We ran SevenNet-0 (machine-learned potential) on scheelite-type BaWO4 (I41/a) (+1% biaxial strain in the (100) plane) and found that its volume per atom is 18 Å³/atom. When SrGeS2 (P4/mmm, No. 123) is calculated with LDA, the volume per atom is 23 Å³/atom. When AlCu (C2/m) is measured, the volume is 14.03 Å³/atom (diffraction). When η2-AlCu is calculated with PBEsol, the volume per atom is 14 Å³/atom. We ran r2SCAN on intermetallic Mn5CoPd3Pt (P4mm, No. 99) and found that its volume per atom is 14 Å³/atom. When W3Si4 (I4/mmm) is calculated with HSE06, the volume per atom is 14 Å³/atom. We ran PBEsol on intermetallic Fe2CoPt3 (Cmmm, No. 65) (20 GPa) and found that its volume per atom is 12 Å³/atom. We ran PBEsol on In5AlP4As2 (P3m1, No. 156) and found that its volume per atom is 25 Å³/atom. When the barium rhodium phosphide Ba4RhP (C2/m, No. 12) (-1.6% (001) biaxial strain) is calculated with r2SCAN, the volume per atom is 47 Å³/atom. In the lab, C9H7N5 (P-1) at ambient pressure shows a volume of 10.68 Å³/atom (293 K, diffraction). When C9H7N5 (P-1, No. 2) (4.5 GPa) is calculated with rVV10 (remark: doubtful: the cell isn't fully relaxed), the volume per atom is 8 Å³/atom. We ran PET-OMAD-S (machine-learned potential) on Lu2Pt2O7 (Fd-3m) (-1.2% biaxial strain in the (111) plane) and found that its volume per atom is 11 Å³/atom. Experimentally, PbS (Fm-3m) has a volume of 25.86 Å³/atom (120 K, diffraction). When lead sulphide (R3m, No. 160) is calculated with r²SCAN+rVV10, the volume per atom is 31 Å³/atom. When Nb3TeI7 (P3m1, No. 156) is calculated with r²SCAN+D3(BJ), the volume per atom is 32 Å³/atom. When TiCoPtAl (Pmma) is calculated with PBEsol, the volume per atom is 14 Å³/atom. When niobium disulphide (R-3m, No. 166) (uniaxial [11-20] strain of -2%) is calculated with r²SCAN+D3(BJ), the volume per atom is 20 Å³/atom. When ZnS (8-layer polytype, P63mc) is measured, the volume is 19.71 Å³/atom (diffraction). We ran r2SCAN on zinc(II) sulfide (P3m1, No. 156) and found that its volume per atom is 20 Å³/atom. When CClN (Pmmn) at ambient pressure is measured, the volume is 21.63 Å³/atom (diffraction). When CClN (I4mm, No. 107) (1.5 GPa) is calculated with SevenNet-0+D3(BJ) (machine-learned potential), the volume per atom is 19 Å³/atom. When BaCaF2 (R-3m) is calculated with r2SCAN, the volume per atom is 26 Å³/atom. We ran rVV10 on C8H6N2O2Te4 (P-1, No. 2) and found that its volume per atom is 15 Å³/atom. When Rb2Ge3Te5 (C2/m, No. 12) is calculated with r2SCAN, the volume per atom is 37 Å³/atom. When PbSb2O6 (P-31m) is measured, the volume is 14.49 Å³/atom (diffraction). When lead metaantimonate (Pmma, No. 51) is calculated with PBEsol, the volume per atom is 14 Å³/atom. When intermetallic TaCu3Al (Cmcm, No. 63) is calculated with PBEsol, the volume per atom is 13 Å³/atom. We ran AM05 on the cesium silver gold selenide Cs6AgAuSe2 (P-6m2, No. 187) and found that its volume per atom is 57 Å³/atom. When intermetallic Zr3Pd2NiAl3 (P-62m, No. 189) (uniaxial [11-20] strain of -1%) is calculated with r2SCAN, the volume per atom is 17 Å³/atom. As measured, SrO (Fm-3m) at ambient pressure has a volume of 17.01 Å³/atom (diffraction). When CsCl-type strontia (20 GPa) is calculated with MACE-MPA-0+D3(BJ) (machine-learned potential), the volume per atom is 13 Å³/atom. When Cs2SrCdSb2 (P-4m2) is calculated with r2SCAN, the volume per atom is 42 Å³/atom. We ran PBEsol on InAl2As3 (Cm) (Cm order) and found that its volume per atom is 25 Å³/atom. When ordered BeSiP1.5As0.5 (C2, No. 5) is calculated with SCAN+rVV10, the volume per atom is 17 Å³/atom. We ran LDA on Sn3PbTe4 (Pm-3m) (at 6 GPa) and found that its volume per atom is 28 Å³/atom. Experiment gives InBr (Cmcm) a volume of 32.67 Å³/atom (diffraction). When indium(I) bromide (Pm-3m, No. 221) is calculated with LDA, the volume per atom is 28 Å³/atom. When intermetallic MgPt2Ni (P4/mmm, No. 123) (AFM, alternating (001) planes) is calculated with r2SCAN (remark: doubtful), the volume per atom is 14 Å³/atom. In experiments on PbO2 (P42/mnm), the volume is 13.88 Å³/atom (diffraction). We ran PET-OMat-S (machine-learned potential) on pyrite-type lead(IV) oxide and found that its volume per atom is 14 Å³/atom. As measured, CoNiSn (P63/mmc) has a volume of 12.76 Å³/atom (diffraction). When intermetallic CoNiSn (P-62m, No. 189) is calculated with r2SCAN, the volume per atom is 14 Å³/atom.